Co2GaAl (space group Fm-3m) by r2SCAN -> electronic DOS in a window of about ±0.2 eV centered on the Fermi energy 0.498 states/eV per atom, mean magnitude of the group velocity on the Fermi surface 2.858 10⁵ m/s
orthorhombic AgPd4(001) (space group Immm), 20.8-Å-thick slab by PBEsol -> electronic DOS in a window of about ±0.2 eV centered on the Fermi energy 1.742 states/eV per atom
tetragonal TaTiSi (space group P4/nmm) by PBEsol -> frequency of the lowest Γ-point optical mode (negative values denote imaginary frequencies) 94.12 cm⁻¹
Al8P7As (space group Amm2), Ga substituting for Al (site 6 of 6), 1 in 16 by r2SCAN -> a 3.892 Å, b-axis length 7.785 Å, c-axis lattice parameter 21.98 Å, mean dopant–neighbour distance over the 4 closest atoms 2.380 Å, per-atom volume change ΔV/V_0 -0.077 %
orthorhombic GaFe3 (space group Cmcm) by PET-OMat-S (machine-learned potential) -> atomic volume 12.2 Å3/atom; vs observed: GaFe3 (Pm-3m): volume = 12.45 Å³/atom (diffraction)
Fr2NaFeCl6 (space group Fm-3m), Ti substituting for Fe, 1 in 4 by r2SCAN+rVV10 (remark: doubtful: it includes the strain energy of another functional's geometry) -> substitutional energy -3.49 eV
L21 GaRu2V(110), 4.2-Å-thick slab by PBEsol -> E_vac − E_F 4.80 eV
trigonal In4Au3Sb2 (space group P3m1), neutral antimony vacancy (10-fold site), cell size N_atoms = 36 by PBEsol -> electronic DOS in a window of about ±0.4 eV centered on the Fermi energy 0.372 states/eV per atom
CuZnOS (space group P3m1), (11-20) surface, 5.0 Å film by vdW-DF2 -> computed energy band gap 0.00 eV
MgBeSn2P4 (space group I-4) by mBEEF -> electron effective mass 0.28 mₑ
tetragonal Ir2Sc3Mg(110) (space group P4/mmm), 4.4-Å-thick slab by PBEsol -> E_surf 1.38 J/m2
monoclinic Sn5Mg3O8 (space group Pm), neutral tin vacancy (site 5 of 5), cell size N_atoms = 32 by GW (G0W0 from r2SCAN) (remark: doubtful) -> computed largest gap near E_F 0.957 eV
chalcopyrite cadmium silicon phosphide, boron atom occupying a silicon lattice site, B doping level: 10% by HSE06 -> computed largest gap near E_F 1.847 eV, computed energy gap between occupied and unoccupied states 0.000 eV; vs observed: undoped CdSiP2 (I-42d): band gap = 2.2 eV
orthorhombic La2Mg(100) (space group Cmcm), 3.8-Å-thick slab by v2-sregTM (remark: doubtful) -> electronic DOS in a window of about ±0.2 eV centered on the Fermi energy 1.670 states/eV per atom
Mg4AlSn (space group P4/mmm) by PET-MAD-S 1.6 (machine-learned potential) -> enthalpy of formation -0.04 eV per atom
rhombohedral ordered BaS0.25Se0.75(11-20) (space group R-3m), 6.9-Å-thick slab by HSE06 -> CBM depth below vacuum 2.07 eV